Computed values

r2SCAN meta-GGA predicts that ReSbO6 (Ima2) has a volume of 16.9 Å³ per atom. DFT (PBE) gives mercury sulfide (HgS) (P6_222, #180) a computed band gap of 0.00 eV. Measurements on HgS (cinnabar (alpha), P3121) find a band gap of 2.1 eV (direct). r2SCAN+rVV10 gives elpasolite Cs2LiLaCl6 a shear modulus of 12.4 GPa and a Young's modulus of 32 GPa. r2SCAN meta-GGA gives cesium hafnium fluoride (Cs2HfF6) (P6_3mc, #186) a volume of 20.5 Å³ per atom. When Cs2HfF6 (P-3m1) is measured, the volume is 19.65 Å³/atom (diffraction). r2SCAN meta-GGA gives the Y-Os-Al compound YOsAl (Pnma, #62) (without spin polarization) a density of 8.83 g/cm³, a cohesive energy of 5.75 eV/atom and a states at Fermi level of 0.63 per eV per atom. r2SCAN+U gives NaMnP2O7 (P1) a density of 3.43 g/cm³ and an energy above competing phases of 32 meV/atom. HSEsol gives Cs2CaSnBr6 (P21/c) a volume of 36.9 Å³ per atom. PBEsol+DMFT at 600 K, paramagnetic predicts that thallium molybdenum oxide (TlMoO3) (P4mm, #99) (double counting: following, kelvin: 600) has a paramagnet's gap by DMFT of 0.0 eV, a mass enhancement by DMFT of 2.8, an electronic heat capacity coefficient γ by DMFT, per formula unit of 15.5 mJ/(mol K²), a paramagnet's largest lasting local moment along one axis by DMFT of 0.6 μB and a largest instantaneous local moment along one axis by DMFT of 1.61 μB. r2SCAN meta-GGA gives the Ti-Pt-Cu compound TiPtCu (I4mm, #107) a computed band gap of 0.00 eV. DFT (PBEsol) predicts that cerium thorium nitride (CeThN3) (C2/m, #12) has a volume of 15.1 Å³ per atom. r2SCAN+U predicts that thallium chromium oxide (TlCr3O8) (C2/m, #12) has a density of 4.44 g/cm³ and an energy above competing phases of -12 meV/atom. r2SCAN meta-GGA predicts that SiO2N (R3, #146) has a formation energy of -2.25 eV per atom. DFT (PBE) gives mercury fluoride (HgF2) (I4_1/amd, #141) a magnetic moment of 0.00 μB per atom. r2SCAN meta-GGA gives iron oxide (Fe5O8) (F-43m, #216) a density of 4.69 g/cm³, an energy above competing phases of 167 meV/atom, a cohesive energy of 5.00 eV/atom and a states at Fermi level of 0.22 per eV per atom. HSE06 hybrid DFT gives LiCd2InTe4 (I-42m) a magnetic moment of 0.00 μB per atom. r2SCAN meta-GGA gives TiCrH4 (P4/mmm) a formation energy of -0.28 eV per atom.